GGA-PBEsol predicts that Sn<sub>6</sub>GeSi<sub>9</sub> (R3m) (-1% uniaxial strain parallel to [11-20]) has an energy relative to the unstrained cell of 0.357 meV/atom and a uniaxial stress, positive in tension of -0.512 GPa.

GGA-PBE predicts that ScLuAl<sub>2</sub>O<sub>6</sub> (P4/mmm) has a volume of 9.8 Å³/atom.

LDA predicts that CoSi (Fm-3m) (remark: doubtful: it includes the strain energy of another functional's geometry) has an energy relative to the P213 structure of 762.8 meV/atom.

GGA-PBEsol gives MgZnO<sub>2</sub> (P4/mmm) (-3% uniaxial strain parallel to [100]) a calculated band gap of 1.63 eV. In experiments on MgZnO2 (alloy, P63mc), the band gap is 4.5 eV (film).